First-principles data

MS2 run on RbCu2VS4 [Ama2] finished: lattice constant a = 7.396 angstrom, lattice parameter b = 18.426 angstrom, cell length c = 5.369 angstrom [experiment: a = 7.382, b = 18.187, c = 5.413 Å (293 K, diffraction, on the paper's own axes)]
revPBE run on triclinic WOF4 [P-1] (remark: it relaxed far from the starting structure) finished: theoretical E_g = 4.73 eV
RPBE run on orthorhombic KNb3O8 [Cmcm] finished: lattice constant a = 3.832 angstrom, lattice parameter b = 22.153 angstrom, cell length c = 9.224 angstrom [experiment: a = 3.799, b = 21.16, c = 8.903 Å (diffraction, on the paper's own axes)]
vdW-DF-cx run on WTe2 [Pmn21] finished: cell volume per atom = 25.4 Å^3/atom